Calculated properties

1. Ag3Cu3Ga2 (Pmmm): r2SCAN+SOC enthalpy of formation 0.04 eV atom⁻¹
2. CdRuNi2C (P4/mmm): PBEsol (remark: without LO-TO splitting) highest-frequency Γ mode without LO–TO splitting 514 1/cm
3. cubic potassium hexafluoroaluminate, (001) in-plane biaxial strain of +2%: evGW@r2SCAN calculated minimum vertical band gap 11.68 eV
4. Bi3InS6 (#160), under an applied pressure of 0.5 GPa: rev-vdW-DF2 volume per atom 24.9 Å³ per atom
5. C4H4Cl2HgN2O (P21/c), at 6 GPa: rVV10 volume per atom 10.9 Å³ per atom [experiment: C4H4Cl2HgN2O (P21/c) at ambient pressure: volume 13.60 Å³/atom (295 K, diffraction)]
6. As4In7N2P (#44), under an applied pressure of 1.5 GPa: PBEsol volume per atom 23.1 Å³ per atom
7. Al2C2CrMo3 (#156): PBEsol enthalpy of formation -0.21 eV atom⁻¹
8. Fe3Se (#63): HSE06 enthalpy of formation -0.06 eV atom⁻¹
9. L21 AlCo2Fe, (110) in-plane biaxial strain of +1.6%: r²SCAN volume per atom 11.6 Å³ per atom
10. Cd2Hg2MgS5 (#160), under an applied pressure of 4 GPa: r²SCAN volume per atom 23.7 Å³ per atom
11. Ag4Au4Pb (#139): MACE-MPA-0 (machine-learned potential) bulk elastic modulus 80 GPa
12. cubic calcium metasilicate perovskite, (001) in-plane biaxial strain of -1.5%: TPSS conduction-band effective mass 0.41 m0
13. delafossite silver indium oxide: PBEsol volume per atom 14.7 Å³ per atom [experiment: volume 14.63 Å³/atom (diffraction)]
14. Rb4SSe4Te (#8), (100) in-plane biaxial strain of +2.4%: r²SCAN volume per atom 36.1 Å³ per atom
15. AlGaHgSe3Te (#1): SevenNet-l3i5 (machine-learned potential) (remark: without LO-TO splitting) highest-frequency Γ mode without LO–TO splitting 345 1/cm
16. In3S2SeTe (#1): LDA (remark: doubtful: it includes the strain energy of another functional's geometry) relative energy vs. the P-1 ordering with 80% heteroatomic pairs 2.340 meV atom⁻¹
17. CoNi4Pt3 (#44), (100) in-plane biaxial strain of +1%: HISS (remark: doubtful: the cells may be in different spin or electronic states, so their differences needn't come from the stated change) DOS within ~0.2 eV of EF 0.254 states/eV per atom, spin polarization around the Fermi energy -33.65 %, largest single-site spin moment (m_max) 2.403 μB
18. germanium carbide (#156), under an applied pressure of 10 GPa: PET-OMat-S (machine-learned potential) (remark: without LO-TO splitting) highest-frequency Γ mode without LO–TO splitting 800 1/cm
19. lead zirconate (#167), +1.5% [1-100]/[0001] shear strain: HSE06 mean nearest-neighbour distance 2.187 angstrom, distance from oxygen to the closest atom in its first coordination shell 2.094 angstrom, longest O bond length in the first coordination shell 2.102 angstrom
20. triiron tetraselenide (#12), uniaxial [100] strain of -3%: PBEsol DOS within ~0.2 eV of EF 0.833 states/eV per atom, largest single-site spin moment (m_max) 0.000 μB, energy difference ΔE with respect to the unstrained lattice 0.537 meV atom⁻¹, uniaxial stress σ (positive in tension) -1.132 GPa [experiment: unstrained Fe3Se4 (monoclinic Cr3S4 type, C2/m): ordered moment 2.27 μB (powder, for Fe, 4.2 K, neutron diffraction)]
21. Sr3TiFe2O9 (P4/mmm), +1.6% uniaxial strain along [110]: PBEsol+SOC DOS within ~0.4 eV of EF 0.210 states/eV per atom, largest single-site spin moment (m_max) 2.761 μB, magnitude of the largest atomic orbital magnetic moment 0.035 μB
22. NY3Zn (#123): WC volume per atom 20.2 Å³ per atom
23. DyNi2Pb (#225): PBEsol+DMFT max. long-lived d moment (PM state) 0.108 μB, largest instantaneous d-shell magnetic moment 0.969 μB, quasiparticle mass enhancement factor m*/mb 1.361
24. LiSe2Ti (#166): HSE06 total magnetic moment per atom 0.25 μB per atom
25. Tl2RhF6 (Fm-3m), -3% uniaxial strain along [110], other dimensions held: PBEsol DOS within ~0.2 eV of EF 0.756 states/eV per atom, spin polarization around the Fermi energy -85.31 %, largest single-site spin moment (m_max) 0.510 μB, energy difference ΔE with respect to the unstrained lattice 1.347 meV atom⁻¹, uniaxial stress σ (positive in tension) -1.017 GPa
26. In2MgN4Sn (#121): PBEsol (remark: without LO-TO splitting) highest-frequency Γ mode without LO–TO splitting 609 1/cm
27. AlAsGaSb (#25): HSEsol calculated energy band gap 0.73 eV
28. MnNi5RhTa (#47), uniaxial [010] strain of -0.8%: MS1 volume per atom 11.9 Å³ per atom
29. Fe8GaN4 (#87): PBEsol DOS within ~0.4 eV of EF 0.986 states/eV per atom, spin polarization around the Fermi energy -27.39 %, largest single-site spin moment (m_max) 1.367 μB
30. Co7Rh5 (#156): MACE-MPA-0 (machine-learned potential) bulk elastic modulus 224 GPa
31. Hf5Mo2 (#139), lattice parameters set to Ti5Mo2 values: HSE06 DOS within ~0.2 eV of EF 0.841 states/eV per atom
32. FeGa3 (P42/mnm), +0.75% uniaxial strain along [100]: HSE06 calculated minimum vertical band gap 1.556 eV, energy difference ΔE with respect to the unstrained lattice 0.430 meV atom⁻¹, uniaxial stress σ (positive in tension) 1.391 GPa